Computed values

r²SCAN+D4 gives tetragonal ordered In0.6Al0.4N in I-4m2 a volume of 13.2 Å³/atom.

r²SCAN+SOC gives tetragonal Rh4SrP3 in P4/mmm a volume of 16.6 Å³/atom.

DFT (r2SCAN) gives tetragonal ordered In0.25Ga0.25Al0.5Sb in P-4m2 a formation energy of -0.24 eV/atom.

HSEsol gives hexagonal Pd5Mn in P-62m (remark: not the ground state) a density of states within about 0.2 eV of the Fermi level of 0.515 states/eV per atom, a spin polarisation near the Fermi level of -59.19 % and a largest spin moment on one atom of 4.452 μB.

hybrid DFT (HSE06) predicts that monoclinic ordered Cd0.25Hg0.5Zn0.25S in Cm (ε_[100] = -0.5%, uniaxial) has a calculated band gap of 1.34 eV.

PET-OMAD-S (machine-learned potential) predicts that orthorhombic W2VCN2 in Amm2 has a volume of 9.6 Å³/atom.

DFT (PBEsol) gives monoclinic ordered Mg0.25Cd0.25Hg0.25Zn0.25S in Pm a volume of 22.8 Å³/atom.

rSCAN predicts that monoclinic Si2S3O in C2 (+3% (010) biaxial strain) has a calculated band gap of 3.74 eV.

vdW-DF3-opt1 gives trigonal Al3PSb2 in P3m1 a calculated band gap of 0.32 eV.

PET-OMat-S (machine-learned potential) predicts that tetragonal Fe3Zr8Ge in P422 (remark: doubtful: it relaxed to a cell whose proportions differ from the given one's by over 8%) has a volume of 19.2 Å³/atom.

DFT (PBEsol) predicts that orthorhombic Ir2Mn in Cmmm has a density of states within about 0.2 eV of the Fermi level of 1.013 states/eV per atom, a spin polarisation near the Fermi level of 8.69 %, a shear modulus (Hill average) of 186.0 GPa, a Young's modulus (Hill average) of 425.1 GPa, a largest spin moment on one atom of 2.121 μB and a Poisson's ratio (Hill average) of 0.143.

optB88-vdW gives trigonal Sb2Se3 in P-3m1 a volume of 29.1 Å³/atom. Experiment gives Sb2Se3 (Pnma) a volume of 26.92 Å³/atom (diffraction).